La6CuNi3 (Amm2) | DFT (PBEsol) | ΔEf -0.12 eV per atom
CsAlMo₂O₈ (cesium aluminum molybdate) (P3̄m1) | HSE06 hybrid DFT | ΔEf -2.30 eV per atom
In₂Al₂As₃Bi (Amm2) | DFT (PBEsol) | ΔEf -0.17 eV per atom
NbRb₂SeCl₅ (I4mm) | DFT-LDA (remark: doubtful: it includes the strain energy of another functional's geometry) | ΔEf -1.67 eV per atom
ZnCd₄S₄Se (R3m) | r²SCAN+D3(BJ) (remark: doubtful: it includes the strain energy of another functional's geometry) | ΔEf -0.85 eV per atom
Zn2HgSe3 (I212121) | r2SCAN meta-GGA | ΔEf -0.49 eV per atom
InHBr (Immm) | DFT (PBEsol) | ΔEf -0.44 eV per atom
Zr2Co (I4/mcm) | BLYP | ΔEf -0.30 eV per atom [expt.: formation enthalpy -79.19 kJ/mol (298 K, direct synthesis calorimetry)]
Ir₄YMg (F4̄3m) | r²SCAN+SOC | ΔEf -0.62 eV per atom
VNO5 (P4/nmm) | r2SCAN meta-GGA (remark: doubtful: it includes the strain energy of another functional's geometry) | ΔEf -0.98 eV per atom
LuH2S2Cl (P21/m) | r2SCAN meta-GGA | ΔEf -1.29 eV per atom
SnFeCo₂ (P4/mmm) | DFT (PBEsol) | ΔEf 0.04 eV per atom
Pt₄SiGe (Imma) | WC (remark: doubtful: it includes the strain energy of another functional's geometry) | ΔEf -0.45 eV per atom
SiC (silicon carbide) (I2₁2₁2₁) | rSCAN (remark: doubtful: it includes the strain energy of another functional's geometry) | ΔEf 0.60 eV per atom [expt.: SiC (phase not stated): formation enthalpy -15 kcal/mol (298 K)]
SrCu2S2 (P-3m1) | PBEsol+D3 | ΔEf -1.01 eV per atom
CdSbO₂I (P2₁/m) | DFT (PBEsol) | ΔEf -1.13 eV per atom
Pt₂TaMg (P4/mmm) | DFT-LDA | ΔEf -0.78 eV per atom
Na2S (Pnma) | BEEF-vdW | ΔEf -1.12 eV per atom [expt.: Na2S (Fm-3m): formation enthalpy -364.8 kJ/mol (298 K)]
TiNbP2 (P-3m1) | MACE-MPA-0 (machine-learned potential) | ΔEf -1.07 eV per atom
Cu₂Si (P6̄2m) | SCAN+rVV10 | ΔEf 0.00 eV per atom
Nb3AsN (Pm-3m) | MACE-MPA-0 (machine-learned potential) | ΔEf -0.49 eV per atom
FeAuI₄ (I4̄) | DFT (PBEsol) (remark: not the ground state) | ΔEf -0.26 eV per atom
MgCuAgSiSe₄ (I4̄) | DFT (PBEsol) | ΔEf -0.49 eV per atom
WMoTi₂Ge₄Si₄ (C222) | r2SCAN meta-GGA | ΔEf -0.25 eV per atom